{"compound": "monoclinic Ba₄Cu₂O₇ (barium copper oxide)", "space_group": "C2/m", "system": "temperature: 900, bands: hse06, carriers: electrons, doping: 19", "method": "strained cells' stresses (r²SCAN+U)", "longitudinal elastic stiffness given to AMSET [GPa]": 84}
{"compound": "Y2Ge", "space_group": "Pnma", "method": "r2SCAN", "crystallographic density Dx [g cm⁻³]": 5.34, "decomposition energy (negative if stable) [meV atom⁻¹]": 60, "atomization energy per atom [eV atom⁻¹]": 4.80, "total DOS at the Fermi energy [per eV per atom]": 0.36}
{"compound": "rhombohedral Sr₈AgN₄ (strontium silver nitride)", "space_group": "R3̄m", "method": "r²SCAN+rVV10", "crystallographic density Dx [g cm⁻³]": 3.88, "decomposition energy (negative if stable) [meV atom⁻¹]": 26, "atomization energy per atom [eV atom⁻¹]": 3.56, "total DOS at the Fermi energy [per eV per atom]": 0.22}
{"compound": "orthorhombic K₂SeS₂", "space_group": "Cmc2₁", "method": "r²SCAN+rVV10", "mean atomic volume [Å^3/atom]": 27}
{"compound": "hexagonal Sc₃CuAl₃Si₂ (scandium copper aluminum silicide)", "space_group": "P6̄2m", "method": "r2SCAN", "r2SCAN resistivity of a square wire of width 8 nm at 300 K, including any spin-orbit correction [μΩ-cm]": 39.0, "Drude relaxation time at 300 K (r2SCAN, with any spin-orbit correction) [fs]": 12.7, "r2SCAN Ziman electron-phonon resistivity at 77 K, SOC-corrected where applicable [μΩ-cm]": 2.83, "ωp (r2SCAN + SOC correction, if any) [eV]": 3.61, "temperature coefficient of the phonon-limited resistivity at 300 K [% per K]": 0.400, "r2SCAN electrical resistivity anisotropy ratio (max/min, including any SOC correction)": 2.06}
{"compound": "orthorhombic germanium(II) telluride", "space_group": "Pnma", "system": "gap: HSE06, wavelength: 248, period: 100, width: 30, height: 150", "method": "r²SCAN with the gap of HSE06, with independent particles", "n_film(248 nm)": 1.79, "Im(ñ) of the film at 248 nm": 3.02}
{"compound": "orthorhombic antimony selenide iodide", "space_group": "Pnma", "method": "HSE06+D3", "mean atomic volume [Å^3/atom]": 30, "measured": "volume = 31.15 Å³/atom (diffraction)"}
{"compound": "monoclinic BT2", "space_group": "C2", "method": "r²SCAN+rVV10", "shear modulus G [GPa]": 74, "E [GPa]": 187}
{"compound": "tetragonal Sc-Mg-In compound Sc₄MgIn₃", "space_group": "I4/mmm", "method": "r²SCAN+rVV10", "heat of formation [eV atom⁻¹]": -0.5}
{"compound": "monoclinic Na₂ZnGeO₄", "space_group": "Pc", "method": "r²SCAN+rVV10", "heat of formation [eV atom⁻¹]": -1.9}
{"compound": "tetragonal Zr₄Co₄Ge₇ (zirconium cobalt germanide)", "space_group": "I4/mmm", "method": "PBEsol", "net spin moment [μB per atom]": 0.0}
{"compound": "orthorhombic ordered ScIn₁.₅Al₀.₅", "space_group": "Cmmm", "method": "r2SCAN", "shear modulus G [GPa]": 47, "E [GPa]": 115}
{"compound": "tetragonal Ti-Ag compound Ti₂Ag", "space_group": "I4/mmm", "method": "r2SCAN", "heat of formation [eV atom⁻¹]": 0.0, "measured": "formation enthalpy = -0.02384 eV/atom (powder, direct synthesis calorimetry)"}
{"compound": "monoclinic Fe₄Ti₂O₉ (iron titanium oxide)", "space_group": "Cc", "method": "r²SCAN+U", "calculated bandgap [eV]": 1.1}
{"compound": "tetragonal Mn-Pd-Cu compound Mn₂Pd₅Cu(001)", "space_group": "I4/mmm", "method": "r2SCAN", "E_surf [J m⁻²]": 1.7}
{"compound": "monoclinic Cu₂MgSiTe₃S", "space_group": "Cm", "method": "r2SCAN", "shear modulus G [GPa]": 25, "E [GPa]": 65}
{"compound": "hexagonal Sc₂HfN (scandium hafnium nitride)", "space_group": "P6₃/mmc", "method": "r2SCAN", "heat of formation [eV atom⁻¹]": -1.0}
{"compound": "hexagonal LaHI₂", "space_group": "P6₃/mmc", "method": "HSE06+D3", "calculated bandgap [eV]": 3.9}
{"compound": "Co2Si-type distrontium germanide", "method": "HSE06", "hole Fermi surface complexity factor (HSE06)": 3.6, "HSE06 hole effective mass along the lightest direction [m_e]": 0.21, "maximum effective mass of holes over all directions with the HSE06 hybrid functional [m_e]": 2.95, "smallest HSE06 direct gap between the top two valence bands near the band edge [eV]": 0.03, "assured valence-band Fermi surface complexity factor Nv*K* from HSE06": 3.6, "assured HSE06 hole DOS effective mass [m_e]": 1.21}
{"compound": "α-hafnium metal(202̄1)", "method": "r2SCAN", "E_surf [J m⁻²]": 2.0}
{"compound": "EuRhIn2", "space_group": "Cmcm", "system": "(170) surface", "method": "r2SCAN", "E_surf [J m⁻²]": 0.9}
{"compound": "Sc4O4SeS2", "space_group": "Pc", "method": "r2SCAN", "heat of formation [eV atom⁻¹]": -3.0}
{"compound": "Gd4Mo4O11", "space_group": "Pbam", "method": "r2SCAN", "calculated bandgap [eV]": 0.3}
{"compound": "monoclinic Cu₂AlS₃ (copper aluminum sulfide)", "space_group": "Cc", "system": "(133̄)-oriented surface", "method": "r2SCAN", "E_surf [J m⁻²]": 0.6}